Calculated properties

Co3Mn [I4/mmm], (1 0 0) surface, 6.9 Å slab / PBEsol / nearest-neighbor distance averaged over all atoms 2.396 Å / slab thickness d between the centres of the outermost atoms 5.596 Å / minimum nearest-neighbour distance 2.347 Å
Pt8Ta [I4/mmm], (0 0 1) surface, 7.8 Å slab / HSE06 / computed energy gap 0.00 eV
CaMgCu [P21/c], (110) surface, 8.3 Å film / HSE06 / DOS near EF (about ±0.2 eV) 0.478 states/eV per atom
Ga6N2PAs3 [P1], oxygen replacing nitrogen (site 2 of 2), 1/4 substitution / HSE06 / substitution energy E_sub -1.91 eV
BiSc2SbO8 [Cmmm], (0 1 0) surface, 3.5 Å slab / PBEsol / E_vac − E_VBM 6.60 eV
Sc2FeGe2 [Immm] / HSE06 / total magnetic moment per atom 0.46 Bohr magnetons per atom
SnMnSb2O8 [Cmmm], neutral manganese-on-antimony antisite, 24-atom simulation cell, with respect to the elemental phases / r2SCAN (remark: not the ground state; doubtful) / formation energy -1.36 eV
InIr [C2/m], (1 0 0) surface, 12.0 Å slab / LDA (remark: doubtful: it includes the strain energy of another functional's geometry) / surface energy γ 2.01 J/m^2
ZnTi4 [I4/mmm], neutral missing titanium atom (next to 12 Ti), 25-atom cell, Ti-rich growth conditions / LDA (remark: doubtful: it includes the strain energy of another functional's geometry) / formation energy 2.44 eV
ZrHfS4, 2D form / HSE06 / computed widest DOS gap near the Fermi level EF 2.103 eV / computed E_LUMO − E_HOMO 2.103 eV
Al3Pd5 [Pbam], gold replacing palladium (next to 5 Al and 7 Pd), 1/20 substitution / HSE06 / DOS near EF (about ±0.4 eV) 0.282 states/eV per atom
Al4Ag3CuCo2 [Amm2] / PBEsol / total magnetic moment per atom 0.33 Bohr magnetons per atom
AgNb2F12 [P-1], 2D form, 1 ML / r²SCAN+D3(BJ) / nearest-neighbor distance averaged over all atoms 1.917 Å / z_max − z_min of the atomic positions 7.787 Å / cell length a 5.006 Å / unit cell dimension b 5.467 Å
Y4CSn2 [I4/mmm], neutral Y vacancy (10-fold site), 35-atom cell, from the pure elements / r²SCAN+D3(BJ) / formation energy 3.99 eV
2H-ScCuO2 [P63/mmc], Lu substituting for Sc, 5.56% Lu / HSE06 / computed widest DOS gap near the Fermi level EF 3.706 eV / computed E_LUMO − E_HOMO 3.706 eV; vs observed: undoped ScCuO2 (3-layer polytype, R-3m): optical gap 3.88 eV (powder, UV-vis absorption spectra)
Mg2ScBiO6 [R3], Y substituting for Sc, 1 in 7 / SCAN+rVV10 / computed widest DOS gap near the Fermi level EF 2.426 eV / computed E_LUMO − E_HOMO 2.426 eV